Simulation summary

CsNaLiAs (R3m) | GGA-PBEsol | average volume per atom 31.8 A^3/atom
Ta2Al (Fmmm) | r²SCAN | average volume per atom 17.2 A^3/atom
Mg4CuZn (I422) | GGA-PBEsol | average volume per atom 18.4 A^3/atom
indium niobate (Pnc2) | mBEEF | average volume per atom 12.3 A^3/atom [experiment: InNbO4 (P2/c): volume = 11.96 Å³/atom (diffraction)]
Cu2In2SeSTe2 (C2) | r²SCAN | average volume per atom 26.4 A^3/atom
lithium peroxide (P-62m), uniaxial strain ε = +3% along [1-100] | r²SCAN | average volume per atom 8.2 A^3/atom [experiment: unstrained LiO (P63/mmc): volume = 8.37 Å³/atom (diffraction)]
GaB2P2Sb (P3m1) | r²SCAN | average volume per atom 16.7 A^3/atom
TaFePtPd (I-4m2), +2% (001) biaxial strain | GGA-PBEsol | average volume per atom 14.5 A^3/atom
Ta6O (C2/m), under 5 GPa | r²SCAN | average volume per atom 15.9 A^3/atom
Na3MnH6 (R-3), -1.2% (11-20) biaxial strain | GGA-PBEsol | average volume per atom 10.4 A^3/atom
AgGaSe2O8 (C2/m), -2% (001) biaxial strain | MACE-MPA-0 (machine-learned potential) | average volume per atom 14.7 A^3/atom
CdHg2Zn2S5 (I-4m2) | GGA-PBEsol | average volume per atom 22.6 A^3/atom
Mg5ZnTe6 (P-31m), uniaxial strain ε = +2% along [0001] | PBEsol+D3(BJ) | average volume per atom 25.1 A^3/atom
Ga2Al2AsSb3 (R3m) | MACE-MPA-0 (machine-learned potential) | average volume per atom 28.4 A^3/atom
Cs2Y2MgCdSe6 (Amm2) | GGA-PBEsol | average volume per atom 30.5 A^3/atom
Pt3Cu (I4/mmm) | HSE03 | average volume per atom 14.5 A^3/atom
CuAl7 (Fm-3m) | vdW-DF3-opt1 | average volume per atom 15.5 A^3/atom
AgNS3 (R3m) | PET-OMat-S (machine-learned potential) | average volume per atom 19.4 A^3/atom
AgCuCdSnSeS3 (P1), -3% (010) biaxial strain | LDA | average volume per atom 21.9 A^3/atom
TeSO6 (R-3) | LDA | average volume per atom 9.3 A^3/atom
tungsten thiotetrachloride (P-1), under 1.5 GPa | r2SCAN+D3(BJ) | average volume per atom 23.6 A^3/atom [experiment: WSCl4 (P-1) at ambient pressure: volume = 26.27 Å³/atom (diffraction)]
BaCaNi (P2_1/m), uniaxial strain ε = +2% along [100] | r2SCAN+rVV10 | average volume per atom 34.7 A^3/atom
cubic spinel Zn2GeO4 (Fd-3m) | LDA | average volume per atom 10.0 A^3/atom [experiment: Zn2GeO4 (R-3): volume = 13.41 Å³/atom (diffraction)]
Rb2ZnF6 (Fm-3m) | AM05 | average volume per atom 17.5 A^3/atom